Task: estimate the r²SCAN+U+rVV10 result for ZnMnGeO4 (Pnma).
Answer: calculated minimum direct band gap 1.75 eV

Q: What does r²SCAN+rVV10 give for BiGeSe4 (P2/c)?
A: The calculated minimum direct band gap is 1.33 eV.

Q: What does r²SCAN+U give for CaCuO₂ (P6₁22, no. 178)?
A: The calculated minimum direct band gap is 0.79 eV.

Task: estimate the r2SCAN result for Ni₄SeS₃ (P-6m2, no. 187).
Answer: calculated minimum direct band gap 0.79 eV and calculated band gap with SOC 0.49 eV

Task: estimate the HSE06 result for Na₂SiH₆ (P-3m1, no. 164).
Answer: calculated minimum direct band gap 2.52 eV

Q: What does HSE06 give for NiIn2Te4 (P-3m1)?
A: The calculated minimum direct band gap is 1.26 eV.

Q: What does HSE06 give for B₅O₃N₃ (Pmmn, no. 59)?
A: The calculated minimum direct band gap is 6.25 eV.

Task: estimate the r2SCAN result for LiGdHfO₄ (P2/c, no. 13).
Answer: calculated minimum direct band gap 4.98 eV

Q: What does HSE06 give for CaBi2SnO8 (P2)?
A: The calculated minimum direct band gap is 1.60 eV.

Task: estimate the r²SCAN+rVV10 result for ZnGeSiO5 (P21).
Answer: calculated minimum direct band gap 3.69 eV

Task: estimate the HSE06 result for Cs₂PtI₄Cl₂ (C2/m, no. 12).
Answer: calculated minimum direct band gap 1.95 eV

Q: What does r²SCAN+rVV10 give for ScTeI₇ (P-1, no. 2)?
A: The calculated minimum direct band gap is 1.84 eV.

Task: estimate the r²SCAN+U result for O1-nickel dioxide (P-3m1, no. 164).
Answer: calculated minimum direct band gap 1.85 eV

Task: estimate the r²SCAN+U result for NiSi2O5 (C2/c).
Answer: calculated minimum direct band gap 4.04 eV

Q: What does r2SCAN give for SrVO3F (Pm)?
A: The calculated minimum direct band gap is 3.21 eV.

Task: estimate the HSE06 result for MgTiO₂ (P6₃/mmc, no. 194).
Answer: calculated minimum direct band gap 2.26 eV, theoretical density 4.67 g/cm^3 and E_compound − E_competing phases 56 meV/atom

Task: estimate the r²SCAN+U result for Cu2NiWO5 (P-1).
Answer: calculated minimum direct band gap 0.92 eV

Task: estimate the r2SCAN result for SbBSeS₃ (P2₁/c, no. 14).
Answer: calculated minimum direct band gap 1.55 eV

Task: estimate the HSE06 result for C₁₃H₇N₃Se (P2₁, no. 4).
Answer: calculated minimum direct band gap 1.29 eV

Q: What does r²SCAN+rVV10 give for CuTi₂SbO₆ (P31m, no. 157)?
A: The calculated minimum direct band gap is 1.96 eV.

Q: What does HSE06 give for MgZn2P2 (P-3m1)?
A: The calculated minimum direct band gap is 2.17 eV.

Q: What does r2SCAN give for V2O5 (C2/c)?
A: The calculated minimum direct band gap is 1.88 eV.
In experiments on V2O5 (Pmmn), the smallest direct gap is 2.3 eV (powder, diffuse reflectance).

Q: What does r2SCAN give for Rb₂SrBeH₆ (P3, no. 143)?
A: The calculated minimum direct band gap is 2.66 eV.

Task: estimate the rev-vdW-DF2 result for SbTeCl (F-43m, no. 216).
Answer: calculated minimum direct band gap 1.36 eV

Q: What does r²SCAN+U give for CrV₃O₈ (C2, no. 5)?
A: The calculated minimum direct band gap is 0.92 eV.

Q: What does r²SCAN+U give for CuCoF₃ (P2₁/m, no. 11)?
A: The calculated minimum direct band gap is 1.48 eV.

Task: estimate the HSE06 result for K2Ba6Cr2ZrTiRu4O24 (C2/m).
Answer: calculated minimum direct band gap 2.10 eV

Q: What does r²SCAN+rVV10 give for RuRhInSb₄ (Cc, no. 9)?
A: The calculated minimum direct band gap is 0.24 eV.

Q: What does r2SCAN give for Ba₃La₂Sb₄ (C222₁, no. 20)?
A: The calculated minimum direct band gap is 0.86 eV.

Task: estimate the HSE06 result for Cu₂₀Zn₃Be₇O₄₀ (P3m1, no. 156).
Answer: calculated minimum direct band gap 0.86 eV

Task: estimate the r²SCAN+rVV10 result for SnNbF₆ (Cmce, no. 64).
Answer: calculated minimum direct band gap 2.59 eV

Task: estimate the r²SCAN+U result for Mn₄O₃(SO₄) (P1, no. 1).
Answer: calculated minimum direct band gap 1.51 eV